Calculations on GeHf5N8 (space group Pm) with LDA (remark: doubtful) yield an average electron effective mass of 0.45 m₀.

With r2SCAN, we obtain for trigonal Ta$_{2}$NbN$_{3}$ (space group P3m1, #156) a formation energy per atom of -0.94 eV atom⁻¹.

With SevenNet-l3i5+D3(BJ) (machine-learned potential), we obtain for fluorite HfO$_{2}$ a formation energy per atom of -3.56 eV atom⁻¹. In experiments on HfO2 (phase not stated), the formation enthalpy is -271 kcal/mol, or -3.92 eV/atom (298 K).

Calculations on Ta3CN2 (space group Imm2) (+3.38% shear strain between [001] and [100]) with PBE yield a computed E$_{g}$ of 0.00 eV.

Calculations on orthorhombic MnZr$_{2}$MoB$_{8}$ (space group Pmmm, #47) with PBEsol yield a theoretical density of 6.372 g/cm^3, a mean nearest-neighbour distance of 1.997 Å, an a of 3.093 Å, a lattice parameter b of 5.412 Å, a cell length c of 6.536 Å and an average distance from the Mn site to its 12 nearest neighbors of 2.342 Å.

Calculations on MnP-type PtGe (space group Pnma, #62) (uniaxial strain ε = -2% along [010]) with PBE yield an a of 5.880 Å, a lattice parameter b of 3.668 Å, a cell length c of 6.227 Å, a theoretical density of 13.24 g/cm^3, a mean nearest-neighbour distance of 2.517 Å and a shortest Pt–neighbor distance in the first coordination shell of 2.517 Å. In experiments on PtGe (Pnma), a = 5.732, b = 3.701, c = 6.088 Å (diffraction, on the paper's own axes).

With MACE-MPA-0 (machine-learned potential), we obtain for hexagonal HfNi$_{2}$Sb (space group P6$_{3}$/mmc, #194) (-1.5% (11$\bar{2}$0) biaxial strain) a V/N of 15.6 A^3/atom.

With revPBE, we obtain for NaYBi6 (space group P4/mmm) (-1% biaxial strain in the (001) plane) (remark: doubtful: it relaxed to a cell whose proportions differ from the given one's by over 8%) a computed E$_{g}$ of 0.00 eV.

Calculations on orthorhombic K$_{2}$TeOF$_{4}$ (space group Cmcm, #63) (at 3 GPa) with r2SCAN (remark: doubtful) yield a harmonic average of the effective mass of holes over crystal directions of 6.021 m₀.

With PW91, we obtain for tetragonal ordered Ga$_{0.5}$In$_{0.5}$As (space group P4/mmm, #123) (remark: doubtful: it includes the strain energy of another functional's geometry) a formation energy per atom of 0.15 eV atom⁻¹.

With HSE06@PBE, we obtain for tetragonal Ba$_{2}$ZrSnO$_{6}$ (space group P4/mmm, #123) (uniaxial strain ε = +3% along [001]) a computed E$_{g}$ of 3.63 eV. When unstrained BaZr0.5Sn0.5O3 (alloy, Pm-3m) is measured, the band gap is 4.2 eV (UV-vis diffuse reflectance at room temperature).

With EAM (force field), we obtain for orthorhombic TaMo$_{3}$ (space group Cmmm, #65) a V/N of 16.1 A^3/atom.

Calculations on tetragonal InBP$_{2}$ (space group P$\bar{4}$m2, #115) with PBEsol yield a mean density of states in a window of roughly ±0.2 eV centred on E$_{F}$ of 0.023 states/eV per atom, a Hill shear modulus of 55.71 GPa, a Hill-averaged Young's modulus of 141.1 GPa, a stiffness matrix element C11 of 177.3 GPa, a stiffness matrix element C12 of 39.21 GPa and a stiffness matrix element C13 of 70.28 GPa.

With LAK, we obtain for trigonal LuF$_{3}$ (space group P$\bar{3}$m1, #164) (at 12 GPa) (remark: doubtful) a V/N of 12.2 A^3/atom.

With r2SCAN, we obtain for trigonal ordered Sn$_{0.5}$Si$_{0.125}$Ge$_{0.375}$ (space group P3m1, #156) (sheared by +3.6% between the [0001] and [11$\bar{2}$0] axes) a mean density of states in a window of roughly ±0.2 eV centred on E$_{F}$ of 0.019 states/eV per atom.

Calculations on orthorhombic TiVGa$_{5}$ (space group Pmc2$_{1}$, #26) (-1% (010) biaxial strain) with PBE yield a V/N of 15.9 A^3/atom.

With MACE-MPA-0 (machine-learned potential), we obtain for trigonal RuCoNiSi$_{6}$ (space group P3m1, #156) a stiffness matrix element C44 of 41.76 GPa.

Calculations on a sheet of BiSb$_{3}$Te$_{6}$ (biaxially strained in plane by +0.5%) with PBEsol yield an ionization potential (IP) of 5.08 eV.

Calculations on hexagonal Fe$_{6}$SnAs (space group P$\bar{6}$m2, #187) (-1% (0001) biaxial strain) with CHGNet 0.3.0 (machine-learned potential) yield a strain energy per atom of 1.011 meV atom⁻¹ and an average of the two in-plane principal stresses (tension taken as positive) of -1.397 GPa.

Calculations on Mo3ReS8 (space group #25) with PBE+D3(BJ) yield an a of 3.133 Å, a lattice parameter b of 12.04 Å, a cell length c of 5.449 Å, a theoretical density of 5.904 g/cm^3, a mean nearest-neighbour distance of 2.392 Å and a shortest Mo–neighbor distance in the first coordination shell of 2.398 Å.

With LDA, we obtain for orthorhombic BO$_{2}$N (space group Pmm2, #25) (with the lattice vectors of BC$_{2}$N) a mean density of states in a window of roughly ±0.2 eV centred on E$_{F}$ of 0.194 states/eV per atom and a Fermi-surface average of v$_{F}$ of 3.268 10⁵ m/s.

With PBEsol, we obtain for monoclinic ordered InP$_{0.6}$Sb$_{0.4}$ (space group Cm, #8) (+3.6% biaxial strain parallel to (001), zero out-of-plane strain) a strain energy per atom of 26.91 meV atom⁻¹ and an average of the two in-plane principal stresses (tension taken as positive) of 3.852 GPa.

Calculations on tetragonal YAgTe$_{2}$ (space group P$\bar{4}$2$_{1}$m, #113) (uniaxial strain ε = -2% along [110]) with PBEsol yield a lowest zone-center optical phonon frequency (negative if imaginary) of 45.20 cm⁻¹.

With PBE+U, we obtain for cubic SrTiO$_{3}$ (uniaxial strain ε = +1.6% along [111]) a V/N of 12.5 A^3/atom. In the lab, unstrained SrTiO3 (Pm-3m) shows a volume of 11.85 Å³/atom (diffraction).